Calculated properties

| crystal | symmetry | experimental value | method | calculated widest band gap in the vicinity of the Fermi level [eV] | calculated energy gap between occupied and unoccupied states [eV] |
|---|---|---|---|---|---|
| GeI2 | R-3m | GeI2 (P-3m1): band gap = 2.59 eV (optical measurement) | DFT-LDA | 1.877 | 1.877 |
| Y15RuO24 | R-3 | - | DFT (PBEsol) | 1.911 | 0.000 |